Computed values

compound	space group	case	experiment	functional	remark	result
MgCdZn<sub>2</sub>Se<sub>4</sub>	I-42m	silver-on-magnesium substitution (Ag<sub>Mg</sub>), 1 out of 5	-	HSE	doubtful: a missing or small moment may come from starting with too little spin, or none	calculated widest gap near the Fermi level 1.993 eV; calculated gap between filled and empty levels 0.000 eV
HgPo	P3<sub>1</sub>21	cadmium-on-mercury substitution (Cd<sub>Hg</sub>), doped with 16.7% cadmium	-	DD-RSH-CAM	-	calculated widest gap near the Fermi level 0.613 eV; calculated gap between filled and empty levels 0.613 eV
HfTi<sub>5</sub>N<sub>4</sub>O<sub>6</sub>	Cm	-	-	DD-RSH-CAM	-	calculated widest gap near the Fermi level 3.547 eV; calculated gap between filled and empty levels 3.547 eV
wolframite-type NiWO<sub>4</sub>	-	palladium-on-nickel substitution (Pd<sub>Ni</sub>), doped with 25% palladium	NiWO4 (P2/c): optical gap 3.0 eV (from a Tauc plot that assumes an indirect gap, at room temperature, by optical absorption, on a platelet of compacted powder)	GW (G0W0 from r2SCAN)	not the ground state; doubtful: the run may have ended in a false, metastable or unconverged electronic or spin state	calculated widest gap near the Fermi level 1.980 eV; calculated gap between filled and empty levels 1.980 eV
ordered ZnS<sub>0.25</sub>Te<sub>0.75</sub>	I-42m	-	-	GGA-PBEsol	-	calculated widest gap near the Fermi level 1.229 eV; calculated gap between filled and empty levels 1.229 eV
Cu<sub>3</sub>TaSe<sub>2</sub>Te<sub>2</sub>	Cmm2	silver-on-copper substitution (Ag<sub>Cu</sub>) (site 2 of 2), 1 out of 12	-	r²SCAN	-	calculated widest gap near the Fermi level 1.384 eV; calculated gap between filled and empty levels 1.384 eV
Zn<sub>7</sub>S<sub>6</sub>Te	R3m	neutral tellurium-on-zinc antisite (Te<sub>Zn</sub>) (site 7 of 7), calculated in a cell of 42 atoms	-	HSE	-	calculated widest gap near the Fermi level 1.169 eV; calculated gap between filled and empty levels 1.169 eV
AgBC<sub>4</sub>N<sub>4</sub>	P-43m	-	-	M06-2X	-	calculated widest gap near the Fermi level 9.282 eV; calculated gap between filled and empty levels 9.282 eV
NbSi15N16O8	P1	-	-	DFT-LDA	-	calculated widest gap near the Fermi level 2.971 eV; calculated gap between filled and empty levels 0.264 eV
InMnGaF<sub>6</sub>	P312	neutral lithium interstitial (Li<sub>i</sub>), calculated in a cell of 27 atoms	-	Hartree-Fock	doubtful	calculated widest gap near the Fermi level 8.070 eV
LiScSi2O6	C2/c	-	-	r2SCAN0	-	calculated widest gap near the Fermi level 8.335 eV; calculated gap between filled and empty levels 8.335 eV
scheelite-type LiBiF<sub>4</sub>	-	chlorine-on-fluorine substitution (Cl<sub>F</sub>), 1 out of 16	-	HSE	-	calculated widest gap near the Fermi level 5.962 eV; calculated gap between filled and empty levels 5.962 eV
ullmannite-type IrSbSe	P2<sub>1</sub>3	ruthenium-on-iridium substitution (Ru<sub>Ir</sub>), 1 out of 8	-	HSE	-	calculated widest gap near the Fermi level 1.801 eV; calculated gap between filled and empty levels 0.000 eV
Hf<sub>2</sub>Sn<sub>2</sub>S<sub>5</sub>Se<sub>3</sub>	P3m1	aluminum-on-tin substitution (Al<sub>Sn</sub>) (next to 3 S and 3 Se), 1 out of 6	-	optB88-vdW	-	calculated widest gap near the Fermi level 0.408 eV; calculated gap between filled and empty levels 0.000 eV
B-Nb<sub>2</sub>O<sub>5</sub>	-	rhodium-on-niobium substitution (Rh<sub>Nb</sub>), 1 out of 8	undoped Nb2O5 (phase not stated): band gap 3.4 eV (approximate)	GGA-PBEsol	doubtful	calculated widest gap near the Fermi level 1.164 eV
KCr<sub>3</sub>S<sub>5</sub>	C2/m	-	-	TASK	not the ground state	calculated widest gap near the Fermi level 0.575 eV; calculated gap between filled and empty levels 0.575 eV
ordered Sn<sub>0.1</sub>Ge<sub>0.1</sub>Si<sub>0.8</sub>	P1	neutral germanium-on-silicon antisite (Ge<sub>Si</sub>) (site 6 of 8), calculated in a cell of 30 atoms	-	HSE	-	calculated widest gap near the Fermi level 0.847 eV; calculated gap between filled and empty levels 0.847 eV
stannite CuZn2InS4	I-42m	Cd substituting for Zn, 10% Cd	-	HSE	-	calculated widest gap near the Fermi level 1.997 eV; calculated gap between filled and empty levels 1.997 eV
SnTe	Pnma	-	SnTe (rock salt, Fm-3m): band gap 0.18 eV	HSE	-	calculated widest gap near the Fermi level 0.521 eV; calculated gap between filled and empty levels 0.521 eV
LiLa<sub>2</sub>FeO<sub>6</sub>	R-3	magnesium-on-iron substitution (Mg<sub>Fe</sub>), 1 out of 4	-	DD-r2SCANH	not the ground state	calculated widest gap near the Fermi level 1.081 eV; calculated gap between filled and empty levels 0.785 eV; net spin moment of the cell 6 μB; largest spin moment on one atom 2.696 μB
CdHg<sub>5</sub>S<sub>6</sub>	P1	-	-	N12-SX	-	calculated widest gap near the Fermi level 2.258 eV; calculated gap between filled and empty levels 2.258 eV
ilmenite-type ZnSnO3	R-3	W substituting for Zn, 1 in 8	undoped ZnSnO3 (R-3): optical gap 3.7 eV (at an unstated temperature, by optical absorption)	evGW@r2SCAN	-	calculated widest gap near the Fermi level 1.850 eV; calculated gap between filled and empty levels 1.397 eV
Sc<sub>5</sub>AlN<sub>6</sub>	Cmmm	-	-	r2SCAN+rVV10	-	calculated widest gap near the Fermi level 0.538 eV; calculated gap between filled and empty levels 0.538 eV
Ba3V2O8	R-3m	As substituting for O (5-fold site), 1 in 16	undoped Ba3V2O8 (R-3m): band gap 3.57 eV (powder, UV-vis diffuse reflectance)	DD-r2SCANH	doubtful	calculated widest gap near the Fermi level 2.340 eV
α-SnS	-	molybdenum-on-tin substitution (Mo<sub>Sn</sub>), 1 out of 16	undoped SnS (orthorhombic (GeS-type, Pnma)): band gap 1.16 eV (single crystal, 20 K, x-polarised optical absorption)	TPSSh	doubtful: the moment doesn't fit the electron count, so bands are partly filled on this k-mesh	calculated widest gap near the Fermi level 0.864 eV; calculated gap between filled and empty levels 0.000 eV; net spin moment of the cell 2.5 μB; largest spin moment on one atom 2.302 μB
CuCdAlS<sub>3</sub>	Cm	-	-	HSE	-	calculated widest gap near the Fermi level 1.961 eV; calculated gap between filled and empty levels 1.961 eV
Na<sub>2</sub>PdH<sub>4</sub>	I4/mmm	neutral vacancy on the palladium sublattice (V<sub>Pd</sub>), calculated in a cell of 28 atoms	-	GW (G0W0 from r2SCAN)	-	calculated widest gap near the Fermi level 3.819 eV; calculated gap between filled and empty levels 3.819 eV
BaIn2O4	I41/amd	N substituting for O, 1 in 16	undoped BaIn2O4 (monoclinic, P21/c): band gap 2.8 eV (powder, diffuse reflectance)	DD-r2SCANH	-	calculated widest gap near the Fermi level 3.216 eV; calculated gap between filled and empty levels 3.216 eV; net spin moment of the cell 1 μB; largest spin moment on one atom 0.612 μB
Fr2RbGaF6	Fm-3m	neutral Rb-on-Fr antisite, 30-atom cell	-	HSE	-	calculated widest gap near the Fermi level 7.958 eV; calculated gap between filled and empty levels 7.958 eV
Mg3Cd4Se2Te5	P1	-	-	rSCAN	-	calculated widest gap near the Fermi level 1.647 eV; calculated gap between filled and empty levels 1.647 eV
Cs5Nb2S4Cl9	Immm	Br substituting for Cl (site 2 of 3), 1 in 18	-	HSE	-	calculated widest gap near the Fermi level 2.874 eV; calculated gap between filled and empty levels 2.874 eV
LiZrPdIn	F-43m	-	-	HSE12	-	calculated widest gap near the Fermi level 0.925 eV; calculated gap between filled and empty levels 0.925 eV